Simulation summary

formula; space group; method; result; measured
TaTiC; P-3m1; MACE-MPA-0 (machine-learned potential); "shear modulus (Hill average) 71.36 GPa; Young's modulus (Hill average) 190.4 GPa; elastic constant C11 377.5 GPa; elastic constant C12 117.0 GPa; elastic constant C13 97.26 GPa; elastic constant C33 349.6 GPa"; -
C; Fd-3m; PBEsol; volume 5.6 Å³/atom; volume 5.67 Å³/atom (313 K, diffraction)
NaMgSb; P4/nmm; PBEsol; bulk modulus 29 GPa; -
Pb2RbCsBr6; P4/mmm, no. 123; LAK; volume 42.7 Å³/atom; -